Computed values

Mg4 Mn3 Ni1 O8 (R-3m); r2SCAN+U; ΔH_f -2.39 eV per atom
BaSrTiF6 (Imm2); r2SCAN+U; theoretical density 4.57 g/cm³; energy above the convex hull of competing phases 76 meV atom⁻¹
Mn13 O24 P2 (I4122); r2SCAN+U; ΔH_f -2.12 eV per atom
C2 Ca2 Cr1 N2 Ta1 (P63/mmc); DFT (r2SCAN); calculated VBM–CBM gap 0.00 eV
InTiF4 (Pna21); r2SCAN+U; ΔH_f -3.08 eV per atom
F6 Na1 Sb1 (P21/c); hybrid DFT (HSE06); calculated VBM–CBM gap 7.79 eV
(20-21)-oriented NiAs-type MnSb surface (P63/mmc); DFT (r2SCAN); surface energy 0.81 J/m^2
Ba1 C1 O3 (P-6c2); DD-r2SCANH with spin-orbit coupling; E_g^dir − E_g (DD-r2SCANH) 0.00 eV
Co2 La2 S5 (C2/m); r2SCAN+rVV10; theoretical density 4.26 g/cm³; energy above the convex hull of competing phases 173 meV atom⁻¹; cohesive energy per atom 5.21 eV per atom
(10-13)-oriented I3 P1 surface (P63); DFT (r2SCAN); surface energy 0.04 J/m^2
Mg3 Mn2 N4 (C2/m); DFT (r2SCAN); volume per atom 10.6 A^3/atom
Al1 Co8 (I4/mmm); DFT (r2SCAN); volume per atom 11.1 A^3/atom
C2 Ta1 Zr1 (P4/mmm), no spin; DFT (r2SCAN); volume per atom 12.0 A^3/atom
Mo1 N2 Ni1 (Amm2); DFT (r2SCAN); ΔH_f -0.26 eV per atom
SrNi5P3 (Cmcm); r2SCAN+DMFT at 600 K with a fixed double counting, paramagnetic; paramagnetic DMFT band gap 0.0 eV; DMFT quasiparticle mass enhancement m*/m_b 1.24; DMFT Sommerfeld coefficient per mole of formula units 11.0 mJ/(mol K²); largest DMFT instantaneous local moment m_inst along the spin quantisation axis 0.97 μ_B; largest long-lived local moment of the paramagnet along a single axis from dynamical mean-field theory 0.05 μ_B
(001)-oriented Al1 B2 Fe5 surface (I4/mcm); DFT (r2SCAN); surface energy 2.12 J/m^2
PtBe2B2 (Aea2); hybrid DFT (HSE06); calculated E_g^dir 1.92 eV; calculated fundamental gap including spin–orbit effects 1.64 eV
TiGeNOF9 (P213), start: r²SCAN; derived from DFT (r2SCAN); energy gap E_g of the r²SCAN calculation used as input to G₀W₀ 3.36 eV
In2 O3 (P42/nmc); DFT (r2SCAN); volume per atom 13.5 A^3/atom; vs experiment: In2 O3 (R-3c): volume = 12.61 Å³/atom (diffraction)
F6 Hg1 Pb2 (Cmce); DFT (r2SCAN); total magnetic moment per atom 0.00 Bohr magnetons per atom
GeMo2N4 (R3m); DFT (r2SCAN); volume per atom 11.0 A^3/atom
Lu2 O5 Zn2 (C2/c); DFT (r2SCAN); ΔH_f -2.76 eV per atom
Bi2 O6 Zn1 Zr1 (P21); DFT (r2SCAN); total magnetic moment per atom 0.00 Bohr magnetons per atom
Mn4 Nb1 Sb1 Sn1 Ti1 (P4/mmm), double counting: fixed, bands: r2scan, kelvin: 600; r2SCAN+DMFT at 600 K with a fixed double counting, paramagnetic; paramagnetic DMFT band gap 0.0 eV; largest long-lived local moment of the paramagnet along a single axis from dynamical mean-field theory 0.88 μ_B; largest DMFT instantaneous local moment m_inst along the spin quantisation axis 2.17 μ_B
As1 Cl1 Te1 (F-43m); hybrid DFT (HSE06); calculated VBM–CBM gap 1.66 eV
Ba1 Mo2 O7 (P4/mmm); DFT (r2SCAN); volume per atom 14.5 A^3/atom
Hf3Co4Pd2In3 (I4/mmm); DFT (r2SCAN); total magnetic moment per atom 0.00 Bohr magnetons per atom
CaTiRhAgBi3 (P4/nmm); DFT (r2SCAN); ΔH_f -0.36 eV per atom
B1 Fe1 Ir2 (P-6m2); DFT (r2SCAN); ΔH_f -0.17 eV per atom
K3(ClO4)2Cl (P3m1), no spin; DFT (r2SCAN); theoretical density 2.29 g/cm³; cohesive energy per atom 2.99 eV per atom
Fe2CoGa5 (P4/mmm), double counting: fixed, bands: pbesol, kelvin: 600; PBEsol+DMFT at 600 K with a fixed double counting; magnetic-ion PDOS normalized to the total DOS at the poorer DMFT gap edge (0 when the gap is absent or determined by a wide band) 0.00 %
alpha-MnTe, transition: Néel; HSE06 fit to orders; mean-field Néel temperature T_N from HSE06 energy mapping 515 K; Weiss temperature θ from exchange constants fitted to HSE06 spin-configuration energies -578 K; magnon bandwidth from HSE06 energy mapping 55 meV; spin-wave velocity v_sw from exchange constants fitted to magnetic orders in HSE06 24.7 km/s; vs experiment: Curie-Weiss temperature = -690 K (hexagonal, polycrystal, magnetic susceptibility)